Simulation summary

Within DFT-LDA, TlI-type SSn (-1.2% axial strain in the [001] direction) (remark: doubtful: the gap is so narrow that the bands may be crossed or inverted) is found to have a calculated smallest valence-to-conduction band gap at the same k-point of 0.587 eV. In the lab, unstrained SSn (α, orthorhombic) shows a smallest direct gap of 1.3 eV.
Within GW (G₀W₀@PBE), FNbO2 (P4/mmm) is found to have a calculated smallest valence-to-conduction band gap at the same k-point of 3.304 eV. Experiment gives FNbO2 (alloy, Pm-3m) a band gap of 3.1 eV (diffuse reflectance).
GaNbO4 (I-4m2) was studied in PBEsol0, where its calculated smallest valence-to-conduction band gap at the same k-point equals 4.176 eV.
Within HSE06@PBE, LiNbO2S (Cc) is found to have a calculated smallest valence-to-conduction band gap at the same k-point of 2.033 eV.
Within HSE, Br3CsHg (P63mc) is found to have a calculated smallest valence-to-conduction band gap at the same k-point of 2.562 eV. Experiment gives Br3CsHg (trigonal noncentrosymmetric, P32) a band gap of 3.0 eV (powder, UV-vis diffuse reflectance).
Cd5S3Se2 (R3m) (ε_biax = +1% in the (0001) plane) was studied in r²SCAN, where its calculated smallest valence-to-conduction band gap at the same k-point equals 1.167 eV.
Within HSE06@PBE, AlAs2Ga2P (I-4m2) is found to have a calculated smallest valence-to-conduction band gap at the same k-point of 2.145 eV.
HfSnS4 (P-3m1) (+0.5% uniaxial strain along [11-20]) was studied in HSE06@PBE, where its calculated smallest valence-to-conduction band gap at the same k-point equals 2.542 eV.
Within HSEsol, ZrTi3O8 (P1) (on the lattice of Hf3ZrO8) is found to have a calculated smallest valence-to-conduction band gap at the same k-point of 4.014 eV.
AlIn3N4 (Cm) (ε_biax = -2.25% in the (010) plane, all other strains zero) was studied in HSE, where its calculated smallest valence-to-conduction band gap at the same k-point equals 1.702 eV.
O8Sn7Zn (Pmm2) (ε_biax = -1.5% in the (001) plane, all other strains zero) was studied in r2SCAN+D3(BJ), where its calculated smallest valence-to-conduction band gap at the same k-point equals 1.473 eV.
As2Ba2LiNa (P-62m) (ε_biax = +3% in the (10-10) plane, all other strains zero) was studied in HSE06@PBE, where its calculated smallest valence-to-conduction band gap at the same k-point equals 1.368 eV.
PbCaSn2O6 (P4/mmm) (on the lattice of PbCaTi2O6) was studied in DFT-LDA, where its calculated smallest valence-to-conduction band gap at the same k-point equals 3.685 eV.
elpasolite Cs2LiLaBr6 (Fm-3m) was studied in PBE+D3, where its calculated smallest valence-to-conduction band gap at the same k-point equals 3.844 eV.
Within HSE03, HfO8Ti2Zr (C222) is found to have a calculated smallest valence-to-conduction band gap at the same k-point of 3.444 eV.
Within GGA-PBE, Ge5N8Sn (Pm) is found to have a calculated smallest valence-to-conduction band gap at the same k-point of 1.700 eV.
MoS3SeW (P3m1) was studied in HSE, where its calculated smallest valence-to-conduction band gap at the same k-point equals 1.619 eV.
Within GGA-PBEsol, HfO8SnTi2 (P2) is found to have a calculated smallest valence-to-conduction band gap at the same k-point of 2.981 eV.
Within GGA-PBEsol, Ca2GeHfO6 (P4/mmm) is found to have a calculated smallest valence-to-conduction band gap at the same k-point of 2.764 eV.
Within HSE, HfO8Zr3 (Amm2) is found to have a calculated smallest valence-to-conduction band gap at the same k-point of 5.897 eV.
Within GGA-PBE, h-O3W (P6/mmm) is found to have a calculated smallest valence-to-conduction band gap at the same k-point of 1.403 eV. In the lab, O3W (P21/c) shows a smallest direct gap of 3.5 eV (direct optical gap, photoelectrochemical).
Within PBE0@PBE, HgZnS2 (P3m1) (+1.6% biaxial strain in the (0001) plane, other dimensions held) is found to have a calculated smallest valence-to-conduction band gap at the same k-point of 1.930 eV.
Within GW (G₀W₀@PBE), AsF6Na (Fm-3m) is found to have a calculated smallest valence-to-conduction band gap at the same k-point of 10.80 eV.
Within HSE06@PBE, AlB3N3Sb (Imm2) is found to have a calculated smallest valence-to-conduction band gap at the same k-point of 2.517 eV.
AuNa2P (Cmcm) was studied in PBE+D3(BJ), where its calculated smallest valence-to-conduction band gap at the same k-point equals 0.243 eV.
Within GGA-PBE, GaIn2O6Y (R3) (+2% axial strain in the [1-100] direction) is found to have a calculated smallest valence-to-conduction band gap at the same k-point of 2.136 eV.
BrCl3Li4 (C2/m) was studied in GGA-PBE, where its calculated smallest valence-to-conduction band gap at the same k-point equals 5.673 eV.
CdZnGa4O8 (F-43m) (-2.4% uniaxial strain along [110]) was studied in GGA-PBEsol, where its calculated smallest valence-to-conduction band gap at the same k-point equals 1.945 eV.
thortveitite-type In2Ge2O7 (C2/m) (at 3 GPa) was studied in HSE06@PBE, where its calculated smallest valence-to-conduction band gap at the same k-point equals 3.945 eV. Measurements on In2Ge2O7 (C2/m) at ambient pressure find a band gap of 4.43 eV.
MgSe3Zn2 (Imm2) (+1.5% axial strain in the [001] direction) was studied in GLLB-SC, where its calculated smallest valence-to-conduction band gap at the same k-point equals 3.019 eV.
Within PBE+D3(BJ), ClCu3S3Te (R3m) (ε_biax = +1.6% in the (0001) plane) is found to have a calculated smallest valence-to-conduction band gap at the same k-point of 0.765 eV.
Within HSE06@PBE, AsBeK4P (R3m) (under +1.12% shear between [1-100] and [0001]) is found to have a calculated smallest valence-to-conduction band gap at the same k-point of 1.618 eV.